First-principles data

Q: What does PET-OMAD-S (machine-learned potential) give for Cu1 Rh3 [Pm-3m, cubic]?
A: The bulk modulus is 247 GPa.

Q: What does GGA-PBEsol give for ordered ZnS0.5Se0.5 [P3m1, trigonal]?
A: The bulk modulus is 72 GPa.

Q: What does PET-OMAD-S (machine-learned potential) give for WAlB (tungsten aluminium boride) [Cmcm, orthorhombic]?
A: The bulk modulus is 221 GPa.

Task: estimate the PET-OMat-S (machine-learned potential) result for B1 Ga1 P2 [P-4m2, tetragonal].
Answer: bulk modulus 110 GPa

Q: What does GGA-PBEsol give for Al1 C1 Hf1 W1 [P-6m2, hexagonal]?
A: The bulk modulus is 185 GPa.

Q: What does GGA-PBEsol give for sphalerite-type cadmium(II) selenide?
A: The bulk modulus is 53 GPa.
Measurements on CdSe (P63mc) find a bulk modulus of 53.2 GPa (ultrasonics).

Q: What does GGA-PBEsol give for Cd1 Se1 Te1 Zn1 [P3m1, trigonal]?
A: The bulk modulus is 48 GPa.

Task: estimate the PET-OMAD-S (machine-learned potential) result for Ga4P3N [P-43m].
Answer: bulk modulus 95 GPa

Q: What does GGA-PBEsol give for Al1 B1 N2 [P-4m2, tetragonal] (-1% biaxial strain in the (110) plane)?
A: The bulk modulus is 279 GPa.

Task: estimate the GGA-PBEsol result for ordered AlSb0.5P0.5 [P-4m2, tetragonal].
Answer: bulk modulus 67 GPa

Q: What does GGA-PBEsol give for Ba3 Cd2 Zn1 [P-3m1, trigonal]?
A: The bulk modulus is 24 GPa.

Q: What does PET-OMAD-S (machine-learned potential) give for FeSi-type PtAl (at 2.5 GPa)?
A: The bulk modulus is 196 GPa.

Q: What does PET-OMAD-S (machine-learned potential) give for O8 Pb1 Sr1 W2 [I-4, tetragonal]?
A: The bulk modulus is 70 GPa.

Q: What does GGA-PBEsol give for As2 B1 Ga1 [P-4m2, tetragonal]?
A: The bulk modulus is 96 GPa.

Q: What does GGA-PBEsol give for B2 AlRu?
A: The bulk modulus is 221 GPa.
Experiment gives it a bulk modulus of 208 GPa.

Task: estimate the PET-OMAD-S (machine-learned potential) result for matlockite-type SrFCl [P4/nmm, tetragonal].
Answer: bulk modulus 53 GPa
When it is measured, the bulk modulus is 61 GPa.

Q: What does PET-OMat-S (machine-learned potential) give for C1 Hf2 N2 Ti1 [P3m1, trigonal]?
A: The bulk modulus is 239 GPa.

Task: estimate the GGA-PBEsol result for CrB-type calcium monosilicide.
Answer: bulk modulus 57 GPa

Q: What does GGA-PBEsol give for Al1 As2 B1 [R3m, rhombohedral]?
A: The bulk modulus is 91 GPa.

Q: What does GGA-PBEsol give for ordered Mo0.75W0.25 [Fm-3m, cubic]?
A: The bulk modulus is 293 GPa.

Q: What does GGA-PBE give for ZnSiN2 (zinc silicon nitride) [P3m1, trigonal]?
A: The bulk modulus is 167 GPa.

Q: What does GGA-PBEsol give for α-caesium chloride (at 1.5 GPa)?
A: The bulk modulus is 26 GPa.
Measurements on CsCl (Pm-3m) find a bulk modulus of 18.2 GPa (isothermal, zero pressure).

Task: estimate the GGA-PBEsol result for MgGeN2 (magnesium germanium nitride) [R3m, rhombohedral] (+1.2% biaxial strain in the (0001) plane).
Answer: bulk modulus 127 GPa

Task: estimate the GGA-PBEsol result for CsCl-type RuSi [Pm-3m].
Answer: bulk modulus 277 GPa

Q: What does PET-OMAD-S (machine-learned potential) give for rock-salt scandium(III) nitride [Fm-3m, cubic]?
A: The bulk modulus is 192 GPa.
Experiment gives it a bulk modulus of 221 GPa (powder, synchrotron XRD in a diamond anvil cell to 53.9 GPa).

Task: estimate the GGA-PBEsol result for 2H-copper indium oxide [P6_3/mmc, hexagonal].
Answer: bulk modulus 135 GPa

Task: estimate the GGA-PBEsol result for chalcopyrite silver selenogallate.
Answer: bulk modulus 60 GPa
In the lab, AgGaSe2 (I-42d) shows a bulk modulus of 65 GPa (chalcopyrite).

Q: What does PET-MAD-S 1.6+D3(BJ) (machine-learned potential) give for Cs1 K2 P1 [Fm-3m, cubic]?
A: The bulk modulus is 20 GPa.

Q: What does GGA-PBEsol give for B1 rubidium iodide?
A: The bulk modulus is 11 GPa.
Measurements on it find a bulk modulus of 11.07 GPa (rock salt, single crystal, 295 K, adiabatic, ultrasonic pulse).

Q: What does PET-OMAD-S (machine-learned potential) give for TiCu2Ga [Fm-3m]?
A: The bulk modulus is 132 GPa.

Q: What does GGA-PBEsol give for B2 RuGa [Pm-3m, cubic]?
A: The bulk modulus is 227 GPa.

Q: What does GGA-PBEsol give for Cu1 Ir1 [P4/mmm, tetragonal]?
A: The bulk modulus is 260 GPa.